First-principles data

formula & space group & case & method & remark & result & experiment \\
\hline
SnGe4S2Se3 & R3m & - & PBE & - & G_VRH 22.24 GPa; E_Hill 55.21 GPa; elastic stiffness constant C11 92.54 GPa; elastic stiffness constant C12 24.88 GPa; elastic stiffness constant C13 22.40 GPa & - \\
corundum-type In₂O₃ & R3̄c & (0001)-plane biaxial strain: +2%, cell clamped out of plane & PET-OMAD-S (machine-learned potential) & without LO-TO splitting & top zone-centre optical mode 545 1/cm & In2O3 (R-3c): highest zone-centre phonon 590 cm⁻¹ (the highest Raman-active mode, of Eg symmetry, at room temperature, by Raman scattering, on a powder) \\
Bi2Te3 & - & sheet, -1% biaxial strain in its plane & HSE03 & doubtful: the k-points may have missed a band edge, or a crossing of bands & computed bandgap 1.5 eV & - \\
thortveitite-type Mg₂As₂O₇ & - & -2% isotropic strain within the (001) plane & PBE0@PBE & - & computed minimum direct band gap 5.780 eV & - \\
LaYCo4P4 & C2/m & -1% biaxial strain in the (001) plane & SevenNet-0 (machine-learned potential) & - & elastic strain energy 1.817 meV/atom; mean biaxial stress (tension positive) -2.021 GPa & - \\
NbNO & I41md & - & PBE0@PBE & - & computed bandgap 3.1 eV & NbNO (P21/c): optical gap 2.1 eV (at an unstated temperature, on a film) \\
beta-Ge3N4 & P63/m & +2.4% biaxial strain in the (0001) plane & SevenNet-0 (machine-learned potential) & - & volume per atom 13 Å³/atom & - \\
B₃Sb₂As & Imm2 & +1.5% isotropic strain within the (001) plane & PBEsol & - & electron band mass 0.30 m_0 & - \\
InGaAlP₃ & P3m1 & +2.25% isotropic strain within the (112̄0) plane & PET-OMAD-S (machine-learned potential) & - & volume per atom 23 Å³/atom & - \\
NbWTe₄ & Pmn2₁ & +1.2% isotropic strain within the (100) plane & PBE+D3(BJ) & - & cell parameter a 3.481 Å; b lattice parameter 6.543 Å; c-axis lattice parameter 13.32 Å; ρ_calc 8.614 g cm⁻³; mean nearest-neighbour distance 2.763 Å; shortest Nb nearest-neighbour distance 2.757 Å & - \\
YNi₂B₂C & I4/mmm & at a pressure of 5 GPa & PBE & - & cell parameter a 3.510 Å; c-axis lattice parameter 10.33 Å; ρ_calc 6.258 g cm⁻³; mean nearest-neighbour distance 1.847 Å; shortest C nearest-neighbour distance 1.486 Å; d_max from C to its first coordination shell 1.486 Å & YNi2B2C (I4/mmm) at ambient pressure: a = 3.528, c = 10.546 Å (polycrystal, X-ray diffraction) \\
Eu₈CoGa₃ & P6₃mc & - & PBE+U & - & cell parameter a 10.88 Å; c-axis lattice parameter 7.489 Å & - \\
AuNiO₂ & P6₃/mmc & +1.5% uniaxial strain parallel to [11̄00] & LDA & - & magnetic moment 0.1 μB per atom & - \\
ZrSi₄C₅ & P3m1 & - & GFN1-xTB (tight binding) & - & volume per atom 12 Å³/atom & - \\
Ga₇N₂P₅ & R3m & - & GFN1-xTB (tight binding) & - & volume per atom 20 Å³/atom & - \\
B1 LiH & - & -3% uniaxial strain parallel to [110] & LDA & - & lowest zone-centre optic mode frequency (negative when imaginary) 623.8 1/cm & - \\
SeI2 & P42/mnm & - & r²SCAN+D3(BJ) & - & electron band mass 0.50 m_0 & - \\
TiSiC2 & P3m1 & -2.4% biaxial strain in the (0001) plane & LDA & doubtful & electron band mass 0.35 m_0 & - \\
Na5NiO4 & Pmn21 & - & PBE+U & - & volume per atom 14 Å³/atom & Na5NiO4 (Pbca): volume 13.64 Å³/atom (diffraction) \\
Sc₃InYN₅ & R3m & - & SevenNet-0 (machine-learned potential) & - & bulk modulus B 177 GPa & - \\
YHfRu₂ & P4/mmm & - & PET-MAD-S 1.6 (machine-learned potential) & - & G_VRH 59.91 GPa; E_Hill 157.6 GPa; elastic stiffness constant C11 301.0 GPa; elastic stiffness constant C12 64.73 GPa; elastic stiffness constant C13 67.52 GPa; elastic stiffness constant C33 278.4 GPa & - \\
γ′-Fe₃PdN & - & - & PBE & - & volume per atom 11 Å³/atom & - \\
Cu6InBi & Pmm2 & - & revTPSS & doubtful: it includes the strain energy of another functional's geometry & E_f 0.1 eV/atom & - \\
K₂Na₂OI₂ & I4/mmm & +3.6% isotropic strain within the (001) plane & HSE06@PBE & - & computed bandgap 3.0 eV & - \\
Ti2GaAl & P4/mmm & - & MACE-MPA-0 (machine-learned potential) & - & lowest zone-centre optic mode frequency (negative when imaginary) 142.7 1/cm & - \\
ScMg₃ & Pm3̄m & - & PET-OMat-S (machine-learned potential) & - & G_VRH 16.19 GPa; E_Hill 42.92 GPa; elastic stiffness constant C11 46.18 GPa; elastic stiffness constant C12 38.32 GPa; elastic stiffness constant C44 37.21 GPa; Poisson's ratio (Voigt–Reuss–Hill average) 0.325 & - \\
wurtzite InP & - & - & HSE06 & - & computed minimum direct band gap 1.425 eV & InP (P63mc): band gap 1.42 eV (nanostructure, 300 K, photoluminescence) \\
α-Fe & - & - & PBE & - & elastic stiffness constant C12 152.6 GPa; elastic stiffness constant C44 98.02 GPa; maximum atom-resolved spin moment 2.160 Bohr magnetons; Poisson's ratio (Voigt–Reuss–Hill average) 0.313; vL (polycrystal) 6.147 km/s; transverse sound velocity vt of the polycrystalline aggregate 3.207 km/s & C12 136 GPa (single crystal, 300 K), C44 116 GPa (α, 298 K), ordered moment 2.22 μB (bcc, for Fe, polarised neutron diffraction), Poisson's ratio 0.288 (bcc, polycrystal), longitudinal speed of sound 5.85 km/s (293 K, isotropic solid), transverse speed of sound 3224 m/s (293 K) \\
A15 V₃Co & - & +0.8% isotropic strain within the (001) plane & PBE & doubtful & DOS within ~0.2 eV of EF 0.776 states/eV per atom & - \\
1T-WS2 & P-3m1 & - & GFN1-xTB (tight binding) & - & DOS within ~0.2 eV of EF 0.378 states/eV per atom; ⟨vF⟩ 4.399 10⁵ m/s; structural energy difference relative to the R3̄m form -3.08 meV/atom & - \\
Cu₂AuAg & Pmm2 & -0.5% isotropic strain within the (001) plane & PET-MAD-S 1.6 (machine-learned potential) & - & volume per atom 15 Å³/atom & - \\
AlB₂ & P6/mmm & - & WC & - & DOS within ~0.2 eV of EF 0.126 states/eV per atom & - \\